Calculated properties

rVV10 predicts that MnC2N2SeS (space group Cm) (remark: not the ground state) has a computed electronic band gap of 0.69 eV.
Measurements on N2 (Pa-3) find an optical gap of 8.5 eV (film, 6 K, VUV absorption). r2SCAN+D3(BJ) gives alpha-nitrogen (space group Pa-3, #205) (at a pressure of 2 GPa) a computed electronic band gap of 7.51 eV.